Calculated properties

WMoSiN in Pmm2 (+1% uniaxial strain along [010]) was studied in PET-MAD-S 1.6 (machine-learned potential), where its volume equals 13 Å³ per atom.
Within r²SCAN, ZnCd3S2Se2 in Cm is found to have a volume of 26 Å³ per atom.
Within CHGNet 0.3.0 (machine-learned potential), ScNi in Pm-3m is found to have a volume of 16 Å³ per atom. When it is measured, the volume is 15.94 Å³/atom (diffraction).
Within r²SCAN, Ge2Si3C3Sn2 in R3m is found to have a volume of 17 Å³ per atom.
Within PBEsol+D3(BJ), GaIn5P3As3 in P3m1 is found to have a volume of 25 Å³ per atom.
Within PET-OMat-S (machine-learned potential), ordered VSn0.5Ge0.5 in Pmmm (P = 8 GPa) is found to have a volume of 15 Å³ per atom.
Within GGA-PBEsol, beryllium fluoride in Fm-3m is found to have a volume of 8 Å³ per atom. As measured, BeF2 (P6222) has a volume of 12.43 Å³/atom (diffraction).
Within MACE-MPA-0+D3(BJ) (machine-learned potential), Zn3CdMg2O6 in Cm is found to have a volume of 13 Å³ per atom.
gray selenium (-0.75% uniaxial deformation along [11-20]) was studied in PBEsol+D3(BJ) (remark: doubtful: it relaxed to a cell whose proportions differ from the given one's by over 8%), where its volume equals 22 Å³ per atom. When unstrained Se (P3121) is measured, the volume is 27.26 Å³/atom (diffraction).
CaMgAsI in Pmm2 was studied in r²SCAN, where its volume equals 36 Å³ per atom.
beta-silicon nitride was studied in non-SCC DFTB (tight binding), where its volume equals 10 Å³ per atom. Experimentally, Si3N4 (P63/m) has a volume of 10.42 Å³/atom (diffraction).
Within GGA-PBEsol, cadmium oxide in Fm-3m is found to have a volume of 13 Å³ per atom. When it is measured, the volume is 12.94 Å³/atom (diffraction).
LuCsC2O6 in C2/c (+1% uniaxial deformation along [100]) was studied in r²SCAN, where its volume equals 15 Å³ per atom.
pre-perovskite PbTiO3 in I4/m was studied in SevenNet-l3i5 (machine-learned potential), where its volume equals 15 Å³ per atom. As measured, PbTiO3 (I4/m) has a volume of 14.65 Å³/atom (293 K, diffraction).
Hf4SnGeSi2O16 in P-4m2 (-0.75% biaxial strain in the (001) plane) was studied in PET-OMat-S+D3(BJ) (machine-learned potential), where its volume equals 12 Å³ per atom.
tin monoxide in Pmn21 was studied in vdW-DF, where its volume equals 22 Å³ per atom. In the lab, SnO (P4/nmm) shows a volume of 17.48 Å³/atom (diffraction).